B3NP2 in Imm2, +1.2% uniaxial strain along [001] | DD-RSH-CAM | calculated band gap: 1.55 eV
cubic Pt<sub>7</sub>Ni in #225, (001) in-plane biaxial strain of +2%, no out-of-plane cell relaxation | DFT (LDA) | calculated band gap: 0.00 eV
trigonal ordered ZrS<sub>0.5</sub>Se<sub>0.5</sub>Te in #156, [11-20] axis strained by +1.6%, remaining dimensions unchanged | LAK | calculated band gap: 0.00 eV
tetragonal CsHS in #107 | DFT (LDA) | calculated band gap: 2.65 eV
tetragonal ordered In<sub>0.5</sub>Al<sub>0.5</sub>P in #115, (110) in-plane biaxial strain of +1.5%, no out-of-plane cell relaxation | BEEF-vdW | calculated band gap: 1.40 eV; vs experiment: In0.5Al0.5P (zincblende random alloy, F-43m): smallest direct gap = 2.6 eV (film, low-temperature optical absorption)
tetragonal Na<sub>3</sub>TaSe<sub>4</sub> in #121, at 3 GPa | DFT-HSE06 | calculated band gap: 3.09 eV
Pb3Sn2S3Se2 in R3m, at 2 GPa | DFT-HSE06 | calculated band gap: 0.17 eV
rhombohedral Al<sub>2</sub>B<sub>3</sub>N<sub>5</sub> in #160, at 10 GPa | DFT-HSE06 | calculated band gap: 3.99 eV
pyrochlore Lu<sub>2</sub>Ti<sub>2</sub>O<sub>7</sub> in #227, at 4.5 GPa | DFT-HSE06 | calculated band gap: 4.34 eV
rhombohedral LiAgPb<sub>2</sub>I<sub>6</sub> in #146, at 6 GPa | DFT-PBEsol | calculated band gap: 2.28 eV
tetragonal ScNaF<sub>4</sub> in #123 | DD-PBE0 | calculated band gap: 10.92 eV
high-temperature BaSiO<sub>3</sub> | DFT-HSE06 | calculated band gap: 6.35 eV
rhombohedral CaIn<sub>2</sub>SnO<sub>6</sub> in #146, (10-10) in-plane biaxial strain of +1.5%, no out-of-plane cell relaxation | DFT (LDA) | calculated band gap: 1.54 eV
rhombohedral ZnAlSbTe in #160, +1% strain applied along the [1-100] axis | LC-ωPBE | calculated band gap: 6.31 eV
monoclinic Ta<sub>2</sub>O<sub>5</sub> in #12 | DFT-HSE06 (remark: doubtful: a label or description may not fit the structure that was computed) | calculated band gap: 4.19 eV; vs experiment: Ta2O5 (phase not stated): band gap = 4.0 eV
Ca6ZrSe8 in Fm-3m | DFT-HSE06 | calculated band gap: 2.57 eV
monoclinic ordered Cs<sub>1.5</sub>K<sub>0.5</sub>AuAs<sub>0.5</sub>P<sub>0.5</sub> in #6, (001)-plane biaxial strain: -1% | DFT-HSE06 | calculated band gap: 1.40 eV
cubic ScZrRhCu in #216 | HISS | calculated band gap: 0.00 eV
rhombohedral Zn<sub>7</sub>S<sub>4</sub>Te<sub>3</sub> in #160 | DFT-HSE06 | calculated band gap: 1.14 eV
monoclinic InAl<sub>2</sub>As<sub>2</sub>Bi in #6 | r2SCAN0 (remark: doubtful) | calculated band gap: 0.75 eV
triclinic RbScZnBrCl<sub>5</sub> in #1 | LDA+U | calculated band gap: 3.32 eV
CuPt-ordered GaP<sub>0.5</sub>As<sub>0.5</sub> in #160 | DFT-HSE06 | calculated band gap: 1.89 eV; vs experiment: GaP0.5As0.5 (alloy, F-43m): band gap = 2.0 eV (300 K)
ScInN2 in R3m | DFT-HSE06 | calculated band gap: 2.22 eV
monoclinic ordered MgYCuAs<sub>1.5</sub>P<sub>0.5</sub> in #8 | DFT-HSE06 | calculated band gap: 0.85 eV
trigonal YHgO<sub>6</sub>I in #149 | B1WC | calculated band gap: 2.77 eV
orthorhombic Sr<sub>3</sub>TaN<sub>3</sub> in #63, fixed Ca<sub>3</sub>TaN<sub>3</sub> cell | DFT-HSE06 | calculated band gap: 1.49 eV
orthorhombic ordered Hg<sub>0.8</sub>Zn<sub>0.2</sub>S<sub>0.4</sub>Se<sub>0.6</sub> in #44 | DFT-HSE06 | calculated band gap: 0.38 eV
cubic Sc<sub>2</sub>AlHg in #225, fixed Sc<sub>2</sub>AlIn cell | WC | calculated band gap: 0.00 eV
Hf2S3Se in Pm | rVV10 | calculated band gap: 0.79 eV
rhombohedral Sr<sub>2</sub>ScNbO<sub>6</sub> in #148 | DFT-HSE06 | calculated band gap: 4.63 eV
rhombohedral Ti<sub>2</sub>V<sub>2</sub>W<sub>3</sub> in #166 | DFT-HSE06 | calculated band gap: 0.00 eV
orthorhombic PbGe in #51 | DFT-HSE06 | calculated band gap: 0.00 eV